Calculated properties

| compound | space group | functional | remark | result | lab value |
|---|---|---|---|---|---|
| RhZnZr₆ | R-3 | DFT-r2SCAN | - | elastic stiffness C15 -9.9 GPa | - |
| BaNd2Mo4O16 | C2/c | DFT-r2SCAN | - | elastic stiffness C44 27.4 GPa; elastic stiffness C55 24.7 GPa; elastic stiffness C66 33.3 GPa; elastic stiffness C15 -10.6 GPa; elastic stiffness C25 2.3 GPa; elastic stiffness C35 3.8 GPa | - |
| Mg3Ge2 | P43212 | DFT-r2SCAN | elastically unstable | elastic stiffness C11 49.2 GPa; elastic stiffness C12 65.0 GPa; elastic stiffness C13 51.4 GPa; elastic stiffness C33 77.8 GPa; elastic stiffness C44 27.9 GPa; elastic stiffness C66 9.0 GPa | - |
| CGaTi₆ | R-3 | DFT-r2SCAN | - | elastic stiffness C15 -18.2 GPa | - |
| CoAl2O4 | Fd-3m | r²SCAN+U | - | elastic stiffness C11 294 GPa; elastic stiffness C12 170 GPa; elastic stiffness C44 138 GPa | C11 290.5 GPa (single crystal, ultrasonic), C12 170.3 GPa (single crystal, ultrasonic), C44 138.6 GPa (single crystal, ultrasonic) |
| HgC4N3H5Cl2 | P21/m | r²SCAN+rVV10 | - | elastic stiffness C44 8.3 GPa; elastic stiffness C55 3.2 GPa; elastic stiffness C66 6.7 GPa; elastic stiffness C15 0.3 GPa; elastic stiffness C25 1.2 GPa; elastic stiffness C35 -3.8 GPa | - |
| CuGa₂LaRu | P4/nmm | DFT-r2SCAN | - | elastic stiffness C11 139 GPa; elastic stiffness C12 58.5 GPa; elastic stiffness C13 78.2 GPa; elastic stiffness C33 133 GPa; elastic stiffness C44 29.5 GPa; elastic stiffness C66 44.4 GPa | - |
| Bi₇O₂₀P₄ | P-1 | DFT-r2SCAN | - | elastic stiffness C45 3.0 GPa; elastic stiffness C46 3.2 GPa; elastic stiffness C56 2.2 GPa | - |